First-principles data

crystal & space group & case & theory & remark & result & measured \\
\hline
Cu3SnS4 & I-42m & - & DFT-r2SCAN & - & bulk modulus 81 GPa & - \\
As4Se3S3 & Cm & (001) surface & r²SCAN+rVV10 & - & surface energy 0.2 J/m² & - \\
lanthanum gadolinium oxide & P3m1, #156 & - & DFT-r2SCAN & the magnetic order is undecided & largest atomic moment 6.85 μB; magnetisation 1.07 T; lead of parallel spins over the best other order -2 meV per magnetic atom & - \\
Ti2TaAu2C2 & R-3m & - & DFT-r2SCAN & - & density 12.00 g/cm³; energy above competing phases -2 meV/atom; cohesive energy 6.36 eV/atom; states at Fermi level 0.55 per eV per atom & - \\
SnRu3Mn2 & P-3m1, #164 & - & DFT-r2SCAN & - & largest atomic moment 3.56 μB; magnetisation 0.00 T; size of the spin polarisation at Fermi level 0.00 %; lead of parallel spins over the best other order -13 meV per magnetic atom & - \\
CuRh12NiMg8As12 & Pm-3m, #221 & - & DFT-r2SCAN & - & formation energy -0.6 eV per atom & - \\
SnNi6W & P-3m1, #164 & - & DFT-r2SCAN & - & shear modulus 85 GPa; Young's modulus 226 GPa & - \\
Na22Ge4S9 & P1 & - & DFT-HSE06 & - & theoretical least direct gap 1.31 eV; theoretical band gap with spin-orbit coupling 1.31 eV & - \\
ThPbCl6 & P-31c, #163 & - & DFT-HSE06 & - & theoretical band gap 4.8 eV & - \\
Al3GaCa2O8 & Pm, #6 & - & DFT-r2SCAN & - & magnetic moment 0.0 μB per atom & - \\
Nb2TeBr3 & P-1, #2 & - & r²SCAN+D4 & - & density 5.85 g/cm³ & - \\
Al2CuRh & Cmme, #67 & - & DFT-r2SCAN & - & magnetic moment 0.0 μB per atom & - \\
LiCu3MgSi2S7 & Cc & (021) surface & DFT-r2SCAN & may be polar & surface energy 0.5 J/m² & - \\
LiMgCd3InO6 & C2/c & - & DFT-r2SCAN & - & density 6.86 g/cm³; energy above competing phases 40 meV/atom; cohesive energy 3.88 eV/atom & - \\
chalcopyrite-type copper indium telluride & - & H interstitial (H_i) & the study of a defect (r²SCAN, against HSE06's band edges) & - & defect's formation energy in mid-gap, under the growth that favours it 1.85 eV & - \\
Sn2Fe2Si & Cmme, #67 & - & DFT-r2SCAN & - & volume 17 Å³ per atom & - \\
Sc4O3N2 & Cmcm & - & DFT-r2SCAN & - & formation energy -3.0 eV per atom & - \\
Zn5NaS5I & Pca21, #29 & - & r²SCANh & - & magnetic moment 0.0 μB per atom & - \\
Ce2SrO4 & P63/mmc, #194 & neutral vacant Sr site (Va_Sr) & DFT-r2SCAN & - & change of the net moment by a vacancy 0.78 μB & - \\
Mo2FeNiCa4O12 & P-1, #2 & - & r²SCAN+U & - & volume 12 Å³ per atom & - \\
TcTa2B2 & Pnnm, #58 & - & DFT-r2SCAN & - & volume 12 Å³ per atom & - \\
TiZrHfSi4SbSe (001) & Amm2, #38 & - & PET-MAD, on structures that it relaxed and DFT didn't & on the first side of (001), O next to Zr, H to Se & barrier to splitting gaseous H2O by a learned potential, which relaxed the structures 1.35 eV; barrier to splitting adsorbed H2O by a learned potential, which relaxed the structures 1.75 eV; transition-state energy for splitting H2O by a learned potential, which relaxed the structures 1.35 eV; energy of H2O's fragments side by side by a learned potential, which relaxed the structures 1.26 eV & - \\
α-vanadium(V) oxide & - & - & r²SCAN+U & - & volume 13 Å³ per atom & volume 12.91 Å³/atom (diffraction) \\
Ga2Ir3Sc & Cmmm, #65 & - & DFT-r2SCAN & - & magnetic moment 0.0 μB per atom & - \\
Zr2N (101) & I41/amd, #141 & - & DFT-r2SCAN & - & work function 2.9 eV & - \\
GaPdLa2 & Amm2, #38 & - & DFT-r2SCAN & - & density 7.02 g/cm³; energy above competing phases 61 meV/atom; cohesive energy 4.41 eV/atom; states at Fermi level 1.20 per eV per atom & - \\
Ni2Li2NaO4 & C2/m, #12 & - & DFT-r2SCAN & - & bulk modulus 75 GPa & - \\
hafnium tribromide (10-10) & P63/mcm, #193 & - & DFT-r2SCAN & on (10−10), O next to Hf, H to Br & barrier to splitting gaseous H2O in r2SCAN 0.82 eV; barrier to splitting adsorbed H2O in r2SCAN 0.93 eV; transition-state energy for splitting H2O in r2SCAN 0.82 eV; energy of H2O's fragments side by side in r2SCAN -0.10 eV & - \\
NaYOs3Si3 & P4/nmm & - & DFT-r2SCAN & - & formation energy -0.4 eV per atom & - \\
GaMoTaB3 & Cmcm, #63 & neutral vacant Ga site (Va_Ga) & DFT-r2SCAN & - & change of the net moment by a vacancy 0.00 μB & - \\
Fe5TiSi2 (113) & P4/mmm, #123 & - & DFT-r2SCAN & - & surface energy 2.3 J/m² & - \\
HgTi5B8 & P-6m2, #187 & - & DFT-r2SCAN & - & volume 10 Å³ per atom & - \\